Simulation summary

Crystal, Symmetry, Case, Theory, Remark, Result, lab value
Ca₂SiO₄, Pbam, -, AM05, -, computed bandgap energy 3.41 eV, -
InGa₄Sb₅, R3m, "+2.4% (0001) biaxial strain, out-of-plane dimension fixed", PBE0, -, computed minimum direct band gap 0.604 eV; E_strained − E_unstrained 13.64 meV/atom; direction-averaged in-plane stress σ_ip (positive for tension) 2.838 GPa, -
Heusler TiCo₂Al, -, -, HSE06, doubtful, computed bandgap energy 0.00 eV, -
Hg₂Zn₃S₂Te₃, Imm2, +2% [100] uniaxial strain, PBEsol, without LO-TO splitting, ω_max(Γ) 261 cm-1, -
Sr₂Nb₂O₇, C2/m, -, PBEsol, doubtful, hole eff. mass (directional harmonic avg.) 1.762 m0, -
ScAlCO, P63mc, -, HSE06, -, computed bandgap energy 2.17 eV, -
CsRbAu2O4, Amm2, at 3 GPa, HSE06, without LO-TO splitting, ω_max(Γ) 648 cm-1, -
ZnTe, F-43m, at 2 GPa, AFQMC, -, volume per atom 27.4 Å³ per atom, ZnTe (F-43m) at ambient pressure: volume 28.22 Å³/atom (diffraction)
NbRu₂Pt, C2/m, -, HSE06, -, computed bandgap energy 0.00 eV, -
Na₂Li₂ZrO₄, C2/m, -, MACE-MPA-0 (machine-learned potential), without LO-TO splitting, ω_max(Γ) 574 cm-1, -
TiNiSb, P4/nmm, -, MS0, -, volume per atom 16.4 Å³ per atom, TiNiSb (F-43m): volume 16.87 Å³/atom (diffraction)
InAlN₂, Cm, -, r2SCANh, -, computed bandgap energy 2.27 eV, "Al0.5In0.5N (alloy, wurtzite, P63mc): optical gap 2.56 eV (film, sputtered on sapphire, degenerate n-type 10^20-10^21 cm-3, Burstein-Moss shifted)"
RhPt₃Zn₄, P4/mmm, shear strain of +1.5% between the [100] and [001] directions, r2SCAN, -, mean nearest-neighbour (NN) spacing 2.595 angstrom; smallest first-neighbour distance of zinc 2.587 angstrom; longest Zn bond length in the first coordination shell 3.085 angstrom, -
Rh₂ZnIn, P4/mmm, (110) in-plane biaxial strain of -1%, r2SCAN, -, average DOS within approximately ±0.2 eV of the Fermi level 0.307 states/eV per atom; mean magnitude of the group velocity on the Fermi surface 6.447 10⁵ m/s; E_strained − E_unstrained 3.214 meV/atom; direction-averaged in-plane stress σ_ip (positive for tension) -3.552 GPa, -
HfMoC₂, P6₃/mmc, -, SG4, -, enthalpy of formation -0.66 eV/atom, -
Ba2HfZrSi2O10, P-1, -, N12-SX, doubtful: it includes the strain energy of another functional's geometry, energy relative to the composition-weighted average of BaHfSiO₅ and BaZrSiO₅ in their C2/c forms -0.093 meV/atom, -
InAl₄Sb₃As₂, R3m, at the lattice parameters of GaAl₄Sb₃As₂, HSE06, -, computed minimum direct band gap 1.250 eV, -
GaAl2B2N5, R3m, -1.5% biaxial strain in the (0001) plane, r2SCAN, without LO-TO splitting, ω_max(Γ) 1208 cm-1, -
Cd₆TiO₈, Fm3̄m, -, LDA+U, -, computed bandgap energy 0.28 eV, -
In₂GaTe₃, P3̄m1, (0001) in-plane biaxial strain of -1%, r2SCAN, -, lattice parameter a 4.278 angstrom; c 10.74 angstrom; mass per unit volume 6.657 g/cm³; mean nearest-neighbour (NN) spacing 3.036 angstrom; smallest first-neighbour distance of indium 3.043 angstrom; longest In bond length in the first coordination shell 3.097 angstrom, -
Li₂PtAl, F4̄3m, -, rev-vdW-DF2, -, computed bandgap energy 0.00 eV, -
Ta₅Pt, C2/m, (100) in-plane biaxial strain of -0.75%, PBEsol, -, lowest ω_opt(Γ) (< 0 if imaginary) 105.0 cm-1, -
TiPd₂, I4/mmm, +3% axial strain along [100] at fixed cross-section, r2SCAN, -, lowest ω_opt(Γ) (< 0 if imaginary) 124.9 cm-1, -
Mg₂LaCu₂, I4/mmm, -, PBEsol, -, computed bandgap energy 0.00 eV, -
PtSeSO₈, Cm, (010) in-plane biaxial strain of -0.8%, rev-vdW-DF2, -, volume per atom 13.9 Å³ per atom, -
Ge4As7N, R3, -, PET-OMat-S (machine-learned potential), doubtful: the cell is unstable against strain in DFT, elastic stiffness coefficient c11 71.39 GPa; elastic stiffness coefficient c12 51.47 GPa; elastic stiffness coefficient c13 33.60 GPa; elastic stiffness coefficient c33 76.57 GPa; elastic stiffness coefficient c44 4.38 GPa, -
GaSb, -, (110) in-plane biaxial strain of +1.5%, HSE06, -, volume per atom 29.6 Å³ per atom, -
GaAl₄N₅, Imm2, -, SG4, -, transverse acoustic velocity v_T in polycrystalline form 5.434 km s⁻¹; elastic Debye temperature θ_D 818.9 K, -
MgTi₂W, P4/mmm, -, SevenNet-0 (machine-learned potential), doubtful: it relaxed to a cell whose proportions differ from the given one's by over 8%, elastic stiffness coefficient c44 22.20 GPa; ν_H 0.389; longitudinal wave velocity of the polycrystalline aggregate 4.150 km s⁻¹; transverse acoustic velocity v_T in polycrystalline form 1.770 km s⁻¹; elastic Debye temperature θ_D 228.8 K, -
GaVO₄, I4̄, 6 GPa, GAM, -, volume per atom 13.7 Å³ per atom, -
ZrO2, P42/nmc, -, HSE06, -, computed bandgap energy 5.71 eV, band gap 5.8 eV (tetragonal)
Pb3SnSTe3, R3m, -, PET-OMAD-S (machine-learned potential), without LO-TO splitting, ω_max(Γ) 181 cm-1, -